DFT results

PBE+D3(BJ) gives a w-InN(11-20) slab (5.4 Å film) an ionization energy of 5.20 eV.
HSE06@PBE gives a 2D slab of monoclinic Ga4Te2SeS in Pm, No. 6 (1 layer) (remark: doubtful) an ionization energy of 5.94 eV.
PBEsol predicts that a 2D slab of Ge4Te3S has an ionization energy of 4.43 eV.
PBE gives a 2D slab of BiSbTe3 an ionization energy of 5.10 eV.
LDA gives a hexagonal TiSiC2(10-10) slab in P6_3mc, No. 186 (13.8 Å film) an ionization energy of 3.56 eV.
PW91 gives the (110) surface of zinc-blende SiGe in F-43m (9.8 Å film, hydrogen-capped) an ionization energy of 4.59 eV.
PBEsol gives an alpha-CdSO4(100) slab in Pmn2_1, No. 31 (9.9 Å film) an ionization energy of 7.46 eV.
rev-vdW-DF2 gives a sheet of HfSSe in P21/m (3 layers) an ionization energy of 6.06 eV.
PBEsol predicts that an A-type La2O3(001) slab (18.1 Å film) has an ionization energy of 5.53 eV.
PBE+D3(BJ) gives a 2D slab of tetragonal LaBiO2I2 in P4mm, No. 99 (1 layer) (remark: doubtful) an ionization energy of 6.39 eV.
SCAN gives a cubic CaCl2(111) slab in Fm-3m, No. 225 (11.5 Å film) an ionization energy of 7.71 eV.
PBEsol gives a (001)-oriented slab of FeS2 (about 8 Å thick, with Se for the outermost S) an ionization energy of 4.77 eV.
PBEsol+U predicts that a sheet of WMoS3O (remark: doubtful) has an ionization energy of 5.87 eV.
LAK gives a rhombohedral Sn2SeTe(11-20) slab in R-3m, No. 166 (8.7 Å film) an ionization energy of 4.61 eV.
HSE06@PBE predicts that an α-cristobalite-like CO2(100) slab (6.0 Å film) has an ionization energy of 9.61 eV.
PBE predicts that the (11-20) surface of MgZnO2 in P3m1 (9.9 Å film) has an ionization energy of 5.76 eV.
r2SCAN predicts that the (11-20) surface of InGaSe3 in R3c (6.8 Å film) has an ionization energy of 6.06 eV.
When AlAs (F-43m) is measured, the ionisation energy is 6 eV. LDA gives the (110) surface of zinc-blende AlAs in F-43m (10.1 Å film) an ionization energy of 5.52 eV.
PBE+D3(BJ) predicts that a 2D slab of monoclinic SnPtS4 in P2/m, No. 10 (4 layers) has an ionization energy of 5.87 eV.
PBE gives the (10-10) surface of Ba3NBi in P63/mmc (13.5 Å film) an ionization energy of 3.05 eV.
Measurements on SrTiO3 (cubic perovskite, Pm-3m) find an ionisation energy of 7.5 eV ((001) face, photoelectron spectroscopy). HSE03 gives an antiferrodistortive SrTiO3(100) slab (5.6 Å film) an ionization energy of 6.29 eV.
PBEsol predicts that a rocksalt SrSe(110) slab (19.7 Å film) has an ionization energy of 4.14 eV.
PBEsol gives the (010) surface of Sc4AlN5 in Immm (6.6 Å film) an ionization energy of 3.73 eV.
r2SCAN predicts that a trigonal Al2GaB3N3P3(10-10) slab in P31m, No. 157 (14.3 Å film) has an ionization energy of 5.02 eV.
LDA gives an α-Ga2O3(0001) slab (4.5 Å film) an ionization energy of 6.57 eV.
PBE gives an orthorhombic Al3N2P(100) slab in Imm2, No. 44 (10.0 Å film) an ionization energy of 5.43 eV.
Experiment gives AlN (P63mc) an ionisation energy of 9.5 eV (air-exposed epitaxial film, unchanged after sputter and anneal, synchrotron ARUPS). r2SCAN gives a 3C-AlN(110) slab (18.5 Å film) an ionization energy of 5.82 eV.
PBEsol gives an orthorhombic ZrO2(100) slab in Pca2_1, No. 29 (7.9 Å film) an ionization energy of 7.34 eV.
LDA predicts that a tetragonal Pb2SSe(110) slab in P4mm, No. 99 (18.4 Å film) has an ionization energy of 4.82 eV.
PBE gives a half-Heusler ZrCoSb(110) slab in F-43m, No. 216 (10.8 Å film) an ionization energy of 3.95 eV.
Experiment gives the (10-10) surface of ZnO (P63mc) an ionisation energy of 7.82 eV ((10-10) face). PBE gives a (10-10)-oriented surface of zincite (ZnO) (8.5 Å film) an ionization energy of 5.81 eV.
HSE06 predicts that a hexagonal GdCl3(0001) slab (8.1 Å film) has an ionization energy of 9.07 eV.